GGA-PBEsol gives Hf3SiO8 (#121) (on the lattice of Hf3GeO8) (remark: without LO-TO splitting) a highest zone-center phonon frequency of 811 cm-1. GGA-PBEsol gives YScIrZn (#216) (remark: without LO-TO splitting) a highest zone-center phonon frequency of 215 cm-1. rVV10 gives ordered SnS1.5Se0.5 (#2) (+1.6% biaxial strain in the (100) plane) (remark: without LO-TO splitting) a highest zone-center phonon frequency of 290 cm-1. GGA-PBEsol predicts that AgGa2Ge (#123) (remark: without LO-TO splitting) has a highest zone-center phonon frequency of 152 cm-1. Experimentally, unstrained TaAs (non-centrosymmetric body-centred tetragonal, I41md) has a highest zone-centre phonon of 260.9 cm⁻¹ (single crystal, 300 K, polarized Raman scattering). vdW-DF2 predicts that tantalum arsenide (#109) (+4.5% shear strain between [001] and [110]) (remark: without LO-TO splitting) has a highest zone-center phonon frequency of 236 cm-1. GGA-PBEsol predicts that Mo2GaC MAX phase (#194) (-1% uniaxial strain along [1-100]) (remark: without LO-TO splitting) has a highest zone-center phonon frequency of 646 cm-1. rVV10 predicts that SnWMoSe6 (#8) (on the lattice of SnWMoS6) (remark: without LO-TO splitting) has a highest zone-center phonon frequency of 309 cm-1. GGA-PBEsol gives GaAl2As3 (#21) (remark: without LO-TO splitting) a highest zone-center phonon frequency of 377 cm-1. In the lab, unstrained SrC2 (I4/mmm) shows a highest zone-centre phonon of 1850 cm⁻¹ (powder). GGA-PBEsol predicts that tetragonal strontium carbide (-0.5% biaxial strain in the (100) plane) (remark: without LO-TO splitting) has a highest zone-center phonon frequency of 1865 cm-1. GGA-PBEsol predicts that Mo3In (#223) (remark: without LO-TO splitting) has a highest zone-center phonon frequency of 241 cm-1. LDA gives Sr2AuSb (#225) (remark: without LO-TO splitting) a highest zone-center phonon frequency of 125 cm-1. Measurements on BiNbO4 (Pnna) find a highest zone-centre phonon of 894 cm⁻¹ (powder, Raman scattering at room temperature). r²SCAN gives bismuth niobate (#60) (remark: without LO-TO splitting) a highest zone-center phonon frequency of 767 cm-1.